Computed values

When bcc Rb is calculated with PBE, the volume is 91.1 Å³ per atom. Measurements on it find a volume of 88.56 Å³/atom (90 K, diffraction).